{"compound": "hexagonal MgY2SnO6", "space_group": "P-6m2, hexagonal", "method": "DFT (PBEsol)", "atomic volume [Å³ per atom]": 13.3}
{"compound": "Mg3YTe4", "space_group": "Cmmm", "method": "PET-OMAD-S (machine-learned potential)", "atomic volume [Å³ per atom]": 26.6}
{"compound": "6R-TaSe2", "system": "-0.5% (0001) biaxial strain", "method": "rVV10", "atomic volume [Å³ per atom]": 22.5, "measured": "unstrained TaSe2 (P63/mmc): volume = 21.58 Å³/atom (diffraction)"}
{"compound": "monoclinic In3GaP2As2", "space_group": "C2, monoclinic", "method": "DFT (PBEsol)", "atomic volume [Å³ per atom]": 25.4}
{"compound": "Ga2Al4N5As", "space_group": "P3m1", "method": "DFT (PBEsol)", "atomic volume [Å³ per atom]": 12.2}
{"compound": "rhombohedral Pb7Se3Te4", "space_group": "R-3m, rhombohedral", "system": "R-3m ordered phase, 14% dissimilar pairs", "method": "r2SCAN meta-GGA", "atomic volume [Å³ per atom]": 32.5}
{"compound": "LaLi3Al2", "space_group": "P6/mmm", "system": "+1% uniaxial strain along [11-20]", "method": "DFT (PBEsol)", "atomic volume [Å³ per atom]": 20.3}
{"compound": "monoclinic Na3RuF7", "space_group": "Cm, monoclinic", "method": "DFT (PBEsol)", "atomic volume [Å³ per atom]": 13.9}